Computed values

With PBEsol, we obtain for Sr2TiCoO6 (space group P4/mmm) a ΔHf of -2.55 eV/atom. Calculations on YCo₂Pb₂ (space group I4/mmm) with PET-OMat-S (machine-learned potential) yield a cell volume per atom of 21.3 Å³/atom. Calculations on Ti₂GaAl (space group Pmmm) (under biaxial strain of +2% in the (001) plane, other dimensions fixed) with LDA yield a D(E) averaged from about 0.2 eV below to about 0.2 eV above EF of 0.879 states/eV per atom. With r2SCAN, we obtain for Sn₃STe₂ (space group P3̄m1) (ordered P3̄m1 structure with 17% unlike-atom pairs) (remark: doubtful: it includes the strain energy of another functional's geometry) a ΔHf of -0.29 eV/atom. Calculations on Al₂B₂N₃As (space group Pmm2) (P = 8 GPa) with rev-vdW-DF2 (remark: doubtful: the gap is so narrow that the bands may be inverted) yield a hole effective mass (harmonic mean over directions) of 0.182 m₀. Calculations on Zn2HfPbO6 (space group R3) with PBEsol yield a cell volume per atom of 11.8 Å³/atom. With SCAN, we obtain for β-gallium selenide (+1.12% shear deformation between [11̄00] and [0001]) a hole effective mass (harmonic mean over directions) of 0.262 m₀. As measured, unstrained GaSe (hexagonal, P63/mmc) has a hole mass of 0.2 m_e (along c). With MACE-MPA-0 (machine-learned potential), we obtain for Ba (space group Im-3m) a cell volume per atom of 62.4 Å³/atom. Experimentally, it has a volume of 63.44 Å³/atom (300 K, diffraction). Calculations on SnGe3Se4 (space group Pm) with rev-vdW-DF2 yield a theoretical Eg (direct) of 0.812 eV. With MACE-MPA-0 (machine-learned potential), we obtain for zinc-blende mercury selenide (space group F4̄3m) (at the lattice parameters of CdSe) (remark: without LO-TO splitting) a top zone-centre optical mode of 111 1/cm. When unstrained HgSe (F-43m) is measured, the highest zone-centre phonon is 132 cm⁻¹ (far-infrared reflectivity). With PET-MAD-S 1.6 (machine-learned potential), we obtain for ZrSiC₂ (space group P3m1) a shear modulus (VRH average) of 72.20 GPa, an isotropic Young's modulus in the Voigt–Reuss–Hill (VRH) scheme of 188.7 GPa, a C11 of 288.6 GPa, a C12 of 87.33 GPa, a C13 of 92.52 GPa and a C33 of 347.6 GPa. Calculations on BaCa₄Si₃ (space group P4/mmm) with PBE (remark: without LO-TO splitting) yield a top zone-centre optical mode of 345 1/cm. With SevenNet-0 (machine-learned potential), we obtain for Sn₂GeSi₄ (space group R3m) a ΔHf of 0.10 eV/atom. With PBEsol, we obtain for HfSnO₄ (space group I4₁/a) an electron band mass of 0.37 m₀. With PBEsol, we obtain for Sc₂CuSnN₄ (space group P6̄m2) a cell volume per atom of 13.1 Å³/atom. With PBE, we obtain for cubic perovskite strontium hafnate a cell length a of 4.139 Å, a volumetric mass density of 7.359 g/cm³ and a mean distance to the closest neighbouring atom of 2.241 Å. In the lab, it shows a = 4.08 Å (E2_1 (perovskite type), listed as cubic, diffraction). In the lab, SrHfO3 (perovskite) shows a density of 7.74 g/cm³ (from unit-cell volume).